Task: estimate the DFT-r2SCAN result for Si4Ge7C5 [Pm, no. 6].
Answer: mean atomic volume 16 Å^3/atom

Task: estimate the DFT-PBEsol result for Ca2CuF8 [C2/m, no. 12].
Answer: mean atomic volume 13 Å^3/atom

Q: What does WC give for B2 IrAl [Pm-3m]?
A: The mean atomic volume is 13 Å^3/atom.

Q: What does DFT-HSE06 give for Mn4FePtNi4 [P4mm, no. 99]?
A: The mean atomic volume is 13 Å^3/atom.

Task: estimate the DFT-r2SCAN result for ScU3Cu8Si8 [I4mm, no. 107] (remark: doubtful).
Answer: mean atomic volume 16 Å^3/atom

Q: What does r2SCAN+D4 give for C28H18N2O2 [P2_1/c, no. 14] (pressure: 3 GPa)?
A: The mean atomic volume is 8 Å^3/atom.
Experimentally, C28H18N2O2 (P21/c) at ambient pressure has a volume of 9.75 Å³/atom (296 K, diffraction).

Task: estimate the DFT-PBEsol result for TaMo2W3Al2 [C2, no. 5].
Answer: mean atomic volume 15 Å^3/atom

Q: What does DFT-r2SCAN give for Tl2H4AsPO8 [C2, no. 5]?
A: The mean atomic volume is 14 Å^3/atom.

Q: What does BEEF-vdW give for MgSc3Se [Cmmm]?
A: The mean atomic volume is 25 Å^3/atom.

Task: estimate the DFT-r2SCAN result for Ni3Sn [Fm-3m, no. 225] (pressure: 16 GPa).
Answer: mean atomic volume 12 Å^3/atom
Experiment gives Ni3Sn (Fm-3m) at ambient pressure a volume of 13.37 Å³/atom (diffraction).

Q: What does rigid-ion Morse (force field) give for ordered Ba0.5Sr0.5O [P-6m2, no. 187] (-1% strain applied along the [11-20] axis)?
A: The mean atomic volume is 19 Å^3/atom.

Q: What does DFT-PBEsol give for BaAu2HfSe4 [I222, no. 23]?
A: The mean atomic volume is 28 Å^3/atom.

Q: What does PET-OMat-S (machine-learned potential) give for MgCe2FeO6 [C2/m] (at 6 GPa)?
A: The mean atomic volume is 12 Å^3/atom.

Task: estimate the DFT-r2SCAN result for MnP-type RhAs.
Answer: mean atomic volume 16 Å^3/atom
In experiments on it, the volume is 15.09 Å³/atom (diffraction).

Q: What does DFT-PBEsol give for Mn2Co3Al [Cmmm, no. 65] (+1% strain applied along the [001] axis)?
A: The mean atomic volume is 11 Å^3/atom.

Task: estimate the MACE-MPA-0 (machine-learned potential) result for KNaTl2Cl8 [I-4, no. 82] (-2% strain applied along the [100] axis).
Answer: mean atomic volume 31 Å^3/atom